{"compound": "Te2MoO9", "space_group": "P-3m1", "method": "PET-OMat-S (machine-learned potential)", "remark": "without LO-TO splitting", "top zone-centre optical mode [cm^-1]": 930}
{"compound": "orthorhombic Hf3V2N5", "space_group": "#71", "method": "SevenNet-l3i5 (machine-learned potential)", "remark": "without LO-TO splitting", "top zone-centre optical mode [cm^-1]": 513}
{"compound": "rhombohedral AsSb3STe5", "space_group": "#160", "method": "MACE-MPA-0+D3(BJ) (machine-learned potential)", "remark": "without LO-TO splitting", "top zone-centre optical mode [cm^-1]": 219}
{"compound": "ZrPtS4", "system": "sheet, +2% uniaxial strain in its plane, at right angles to a shortest lattice vector, other dimensions held", "method": "SevenNet-0 (machine-learned potential)", "remark": "without LO-TO splitting", "top zone-centre optical mode [cm^-1]": 317}
{"compound": "WMoTe4", "system": "two-dimensional crystal, in-plane strain: +2%, biaxial", "method": "r2SCAN", "remark": "without LO-TO splitting", "top zone-centre optical mode [cm^-1]": 279}
{"compound": "trigonal Pb2SeTe", "space_group": "#156", "method": "PBE", "remark": "without LO-TO splitting", "top zone-centre optical mode [cm^-1]": 113}
{"compound": "ZrSe2 (zirconium diselenide)", "system": "two-dimensional crystal", "method": "PBE", "remark": "without LO-TO splitting", "top zone-centre optical mode [cm^-1]": 249}
{"compound": "orthorhombic In3GaNAs3", "space_group": "#25", "method": "PBEsol", "remark": "without LO-TO splitting", "top zone-centre optical mode [cm^-1]": 388}
{"compound": "Hf2ZrTi3N6", "space_group": "Cm", "method": "MACE-MPA-0 (machine-learned potential)", "remark": "without LO-TO splitting", "top zone-centre optical mode [cm^-1]": 609}
{"compound": "tetragonal KLaHf2O6", "space_group": "#123", "method": "PBE", "remark": "without LO-TO splitting", "top zone-centre optical mode [cm^-1]": 750}
{"compound": "rhombohedral Al4C3", "space_group": "R-3m", "system": "+3% biaxial strain in the (0001) plane", "method": "PBE", "remark": "without LO-TO splitting", "top zone-centre optical mode [cm^-1]": 851, "measured": "Al4C3 (R-3m): highest zone-centre phonon 864 cm⁻¹ (the highest of six Raman-active modes, at room temperature, by Raman spectroscopy, on a powder)"}
{"compound": "tetragonal Al2AsBi", "space_group": "#115", "method": "PBE", "remark": "without LO-TO splitting", "top zone-centre optical mode [cm^-1]": 316}
{"compound": "beta-cobalt aluminide", "system": "constrained to the CoFe lattice", "method": "r2SCAN", "remark": "without LO-TO splitting", "top zone-centre optical mode [cm^-1]": 340}
{"compound": "tetragonal Ca2MgPbGe2", "space_group": "#115", "method": "PBE", "remark": "without LO-TO splitting", "top zone-centre optical mode [cm^-1]": 226}
{"compound": "GaN (gallium(III) nitride)", "system": "P = 2.5 GPa", "method": "SevenNet-0 (machine-learned potential)", "remark": "without LO-TO splitting", "top zone-centre optical mode [cm^-1]": 639, "measured": "GaN (P63mc) at ambient pressure: highest zone-centre phonon 692 cm⁻¹ (300 K, inelastic x-ray scattering)"}
{"compound": "trigonal HgTe (mercuric telluride)", "space_group": "#154", "system": "+1% isotropic strain within the (0001) plane", "method": "r2SCAN", "remark": "without LO-TO splitting", "top zone-centre optical mode [cm^-1]": 178, "measured": "HgTe (zinc blende, F-43m): highest zone-centre phonon 116 cm⁻¹ (film, 1.5 K, resonant Raman scattering)"}
{"compound": "monoclinic In2Ga2N3As", "space_group": "#6", "method": "GFN1-xTB (tight binding)", "remark": "without LO-TO splitting", "top zone-centre optical mode [cm^-1]": 472}
{"compound": "hexagonal SiGe", "space_group": "#187", "method": "Tersoff (force field)", "remark": "without LO-TO splitting", "top zone-centre optical mode [cm^-1]": 507, "measured": "Si0.5Ge0.5 (diamond-type random alloy, Fd-3m): highest zone-centre phonon 490 cm⁻¹ (film, 300 K, Raman scattering)"}
{"compound": "Ba2HfVS6", "space_group": "P-3m1", "method": "PET-OMat-S (machine-learned potential)", "remark": "without LO-TO splitting", "top zone-centre optical mode [cm^-1]": 357}
{"compound": "Au2Cu2BiSb", "space_group": "I4mm", "method": "PET-OMat-S (machine-learned potential)", "remark": "without LO-TO splitting", "top zone-centre optical mode [cm^-1]": 164}
{"compound": "YGa2InN4", "space_group": "Pmm2", "method": "PET-OMat-S+D3(BJ) (machine-learned potential)", "remark": "without LO-TO splitting", "top zone-centre optical mode [cm^-1]": 610}
{"compound": "CaMgFeH6", "space_group": "F-43m", "system": "-0.75% biaxial strain in the (110) plane", "method": "PBEsol", "remark": "without LO-TO splitting", "top zone-centre optical mode [cm^-1]": 1817}
{"compound": "orthorhombic GeTiO4", "space_group": "#65", "system": "constrained to the GeSiO4 lattice", "method": "PBEsol", "remark": "without LO-TO splitting", "top zone-centre optical mode [cm^-1]": 988}
{"compound": "RbCr2O6", "space_group": "Fd-3m", "method": "PET-OMat-S (machine-learned potential)", "remark": "without LO-TO splitting", "top zone-centre optical mode [cm^-1]": 535}